Compound	Symmetry	Theory	Result	expt.
AlIn2As3	I-4m2	hybrid DFT (HSE06)	theoretical minimum direct band gap 1.05 eV; theoretical E_gap with SO coupling 0.94 eV	-
spinel Sc2CdSe4	-	hybrid DFT (HSE06)	theoretical minimum direct band gap 1.35 eV; theoretical E_gap with SO coupling 1.20 eV	-
LiGeBO4	I-4	hybrid DFT (HSE06)	theoretical minimum direct band gap 7.11 eV; theoretical E_gap with SO coupling 6.81 eV; mass per unit volume 3.66 g/cm^3; energy relative to competing phases -26 meV per atom	-
Y4O4S3	Amm2	hybrid DFT (HSE06)	theoretical minimum direct band gap 3.09 eV	-
BaHCl3	P21/c	hybrid DFT (HSE06)	theoretical minimum direct band gap 6.84 eV	-
Ag2SiSe2S	Cmc21	hybrid DFT (HSE06)	theoretical minimum direct band gap 2.28 eV	-
HfZnN2	P3m1	hybrid DFT (HSE06)	theoretical minimum direct band gap 3.69 eV; theoretical E_gap with SO coupling 3.31 eV; mass per unit volume 9.33 g/cm^3; energy relative to competing phases -45 meV per atom	-
InCd2LiSe4	Cm	hybrid DFT (HSE06)	theoretical minimum direct band gap 1.67 eV; theoretical E_gap with SO coupling 1.56 eV	-
Pd4Te3Br4	P-1	r²SCAN+rVV10	theoretical minimum direct band gap 0.88 eV; theoretical E_gap with SO coupling 0.73 eV	-
HgAg2SiS4	I-42m	hybrid DFT (HSE06)	theoretical minimum direct band gap 1.70 eV; theoretical E_gap with SO coupling 1.53 eV	-
niobia	C2/m	hybrid DFT (HSE06)	theoretical minimum direct band gap 4.29 eV; theoretical E_gap with SO coupling 4.14 eV; mass per unit volume 3.55 g/cm^3; energy relative to competing phases 84 meV per atom	Nb2O5 (monoclinic): density 4.6 g/cm³; Nb2O5 (orthorhombic T-phase, Pbam): band gap 3.42 eV (powder, UV-vis spectroscopy); Nb2O5 (orthorhombic, Pbam): band gap 3.5 eV
In10Ge2O19	Cmc21	hybrid DFT (HSE06)	theoretical minimum direct band gap 2.41 eV; theoretical E_gap with SO coupling 2.41 eV; mass per unit volume 5.52 g/cm^3; energy relative to competing phases 123 meV per atom	-
CdLuCsTe3	Cmcm	HSEsol	theoretical minimum direct band gap 2.18 eV; theoretical E_gap with SO coupling 1.81 eV; mass per unit volume 6.18 g/cm^3; energy relative to competing phases -9 meV per atom	density 6.106 g/cm³ (orthorhombic, X-ray density)
Mg2TeCl2	R-3m	HSE06+D3	theoretical minimum direct band gap 2.33 eV; theoretical E_gap with SO coupling 1.69 eV; mass per unit volume 3.55 g/cm^3; energy relative to competing phases 103 meV per atom	-
ZrLa2O5	Pnma	hybrid DFT (HSE06)	theoretical minimum direct band gap 5.26 eV; theoretical E_gap with SO coupling 5.25 eV; mass per unit volume 5.99 g/cm^3; energy relative to competing phases 21 meV per atom	-
SnRhS	P21/c	hybrid DFT (HSE06)	theoretical minimum direct band gap 0.91 eV	-
Mg2CdTe3	Cc	hybrid DFT (HSE06)	theoretical minimum direct band gap 2.65 eV; theoretical E_gap with SO coupling 2.36 eV	-
Ti3Cd2O8	C2/m	hybrid DFT (HSE06)	theoretical minimum direct band gap 4.24 eV; theoretical E_gap with SO coupling 4.12 eV	-
Pb2GeTeSe2	P3m1	hybrid DFT (HSE06)	theoretical minimum direct band gap 0.88 eV	-
ZnAlPS	R3m	hybrid DFT (HSE06)	theoretical minimum direct band gap 3.13 eV	-
CdCu2GeTe3Se	Cm	hybrid DFT (HSE06)	theoretical minimum direct band gap 0.71 eV; theoretical E_gap with SO coupling 0.50 eV	-
Cs3AuGe4	Pmmn	hybrid DFT (HSE06)	theoretical minimum direct band gap 1.45 eV; theoretical E_gap with SO coupling 1.24 eV	-
AgCu2AsS4	I-42m	hybrid DFT (HSE06)	theoretical minimum direct band gap 1.20 eV; theoretical E_gap with SO coupling 1.20 eV	-
O3-NaCoO2	R-3m	hybrid DFT (HSE06)	theoretical minimum direct band gap 4.23 eV	-